We ran DFT-r2SCAN on Sb8O8Te3S (P4/mmm) and found that its density of states within about 0.4 eV of the Fermi level is 0.127 states/eV per atom.
We ran DFT-PBEsol on platinum(II) oxide (PtO) (P42/m) and found that its density of states within about 0.4 eV of the Fermi level is 0.365 states/eV per atom.
We ran DFT (LDA) on tungsten mononitride (WN) (P63mc) ((0001) in-plane biaxial strain of +1.6%, no out-of-plane cell relaxation) and found that its density of states within about 0.4 eV of the Fermi level is 0.379 states/eV per atom.
When Pt3Ti2S4Se6 (P3m1) (at 2 GPa) is calculated with HSE06+D3(BJ), the density of states within about 0.4 eV of the Fermi level is 0.175 states/eV per atom.
When W2S (tungsten sulfide) (C2/m) (constrained to the W2Se lattice) is calculated with DFT (LDA), the density of states within about 0.4 eV of the Fermi level is 0.609 states/eV per atom.
When FeRu2 intermetallic (I4/mmm) is calculated with DFT-PBEsol, the density of states within about 0.4 eV of the Fermi level is 1.084 states/eV per atom, the largest spin moment on one atom is 1.877 μB and the orbital moment of the most magnetic element is 0.058 μB.
When C10H12Cl2AgN4O2 (P-1) (at 3 GPa) is calculated with r2SCAN+D3(BJ) (remark: doubtful: the average over energy may be far from the value at the Fermi level itself, and can even change the other way), the density of states within about 0.4 eV of the Fermi level is 0.087 states/eV per atom.
When Sr3Pd3Ga2Sn intermetallic (Cm) is calculated with DFT-HSE06, the density of states within about 0.4 eV of the Fermi level is 0.334 states/eV per atom.
We ran DFT-PBEsol on PdCrO4 (Cmmm) (spins up-up-down) and found that its density of states within about 0.4 eV of the Fermi level is 0.429 states/eV per atom, its spin polarisation near the Fermi level is 13.57 %, its largest spin moment on one atom is 1.485 μB and its energy relative to the parallel start is 1.977 meV per Cr atom.
When CaTaO2 (C2/m) is calculated with DFT-r2SCAN, the density of states within about 0.4 eV of the Fermi level is 0.233 states/eV per atom.
We ran SCAN on Hf7SiC2N2 (Pmm2) and found that its density of states within about 0.4 eV of the Fermi level is 0.454 states/eV per atom.
We ran DFT-r2SCAN on Hf8NiGe3 (P422) (+4.5% shear strain between [100] and [001]) and found that its density of states within about 0.4 eV of the Fermi level is 0.735 states/eV per atom, its energy relative to the unstrained cell is 9.755 meV/atom and its shear stress is 3.782 GPa.
When Nb5CrN6 (niobium chromium nitride) (C2/m) is calculated with DFT-r2SCAN (remark: not the ground state), the density of states within about 0.4 eV of the Fermi level is 0.434 states/eV per atom, the spin polarisation near the Fermi level is 11.85 % and the largest spin moment on one atom is 2.714 μB.
When TaV3Co4Ge4 (tantalum vanadium cobalt germanide) (P-1) is calculated with DFT-HSE06, the density of states within about 0.4 eV of the Fermi level is 0.324 states/eV per atom.
We ran DFT-HSE06 on Cu8InSn2 intermetallic (C2/m) and found that its density of states within about 0.4 eV of the Fermi level is 0.215 states/eV per atom.
When C8H8O2Te2 (P-1) (at 6 GPa) is calculated with HSE06+D3(BJ), the density of states within about 0.4 eV of the Fermi level is 0.065 states/eV per atom.
We ran optB88-vdW on MgSiB4 (P6/mmm) and found that its density of states within about 0.4 eV of the Fermi level is 0.158 states/eV per atom.
When ReMo3Se4Te4 (Pm) is calculated with rev-vdW-DF2, the density of states within about 0.4 eV of the Fermi level is 0.268 states/eV per atom.
Experimentally, Mn2AlB2 (Cmmm) has an ordered moment of 0.71 μB (for Mn, at 1.6 K, by neutron diffraction). We ran DFT-HSE06 on Mn2AlB2 MAB phase (Cmmm) (spins parallel) and found that its density of states within about 0.4 eV of the Fermi level is 0.120 states/eV per atom, its spin polarisation near the Fermi level is 67.97 % and its largest spin moment on one atom is 0.600 μB.
We ran DFT (LDA) on Ni2AuCuIn8 intermetallic (P422) and found that its density of states within about 0.4 eV of the Fermi level is 0.428 states/eV per atom.
We ran DFT-r2SCAN on Ni2PtCuCo2Si6 (Pm) and found that its density of states within about 0.4 eV of the Fermi level is 0.439 states/eV per atom.
When gallium (Ga) (R-3m) is calculated with BEEF-vdW, the density of states within about 0.4 eV of the Fermi level is 0.356 states/eV per atom.
When Ta5Fe (Cmmm) (spins alternating (110) planes) is calculated with DFT-PBEsol, the density of states within about 0.4 eV of the Fermi level is 0.939 states/eV per atom, the largest spin moment on one atom is 0.388 μB and the energy relative to the ferromagnetic start is -8.92 meV per Fe atom.
We ran optB88-vdW on BaZnGa2Ge (barium zinc gallium germanide) (F222) (I-4m2-type ordering) and found that its density of states within about 0.4 eV of the Fermi level is 0.326 states/eV per atom.
We ran optB88-vdW on Pd6AlSb (palladium aluminum antimonide) (P4/mmm) and found that its density of states within about 0.4 eV of the Fermi level is 0.462 states/eV per atom.
When HfZrCu2Ga2 intermetallic (P-6m2) (uniaxial ε_[0001] = +1%, ε⊥ = 0) is calculated with BEEF-vdW, the density of states within about 0.4 eV of the Fermi level is 0.688 states/eV per atom, the energy relative to the unstrained cell is 0.671 meV/atom and the uniaxial stress, positive in tension is 1.355 GPa.
We ran DFT-PBEsol on Ca2VRh3 intermetallic (R-3m) and found that its density of states within about 0.4 eV of the Fermi level is 0.752 states/eV per atom.
When Pt3O8 (R-3) is calculated with DFT-PBEsol, the density of states within about 0.4 eV of the Fermi level is 0.638 states/eV per atom.
We ran BEEF-vdW on Ta11W intermetallic (Cmmm) ((001) in-plane biaxial strain of +4.5%, no out-of-plane cell relaxation) and found that its density of states within about 0.4 eV of the Fermi level is 1.359 states/eV per atom.
We ran DFT-PBEsol on Ru7Si2O12 (C2/c) (constrained to the Fe7Si2O12 lattice) and found that its density of states within about 0.4 eV of the Fermi level is 0.739 states/eV per atom, its spin polarisation near the Fermi level is -2.23 % and its largest spin moment on one atom is 0.179 μB.
We ran DFT-HSE06 on Al3Sc9SO2 (P-3m1) and found that its density of states within about 0.4 eV of the Fermi level is 0.544 states/eV per atom, its shear modulus (Hill average) is 62.98 GPa, its Young's modulus (Hill average) is 156.1 GPa, its elastic constant C11 is 180.6 GPa, its elastic constant C12 is 57.66 GPa and its elastic constant C13 is 60.92 GPa.
When Hf6CN5 (C2/m) (uniaxial ε_[010] = -2.4%, ε⊥ = 0) is calculated with DFT-PBEsol, the density of states within about 0.4 eV of the Fermi level is 0.255 states/eV per atom and the uniaxial stress, positive in tension is -13.43 GPa.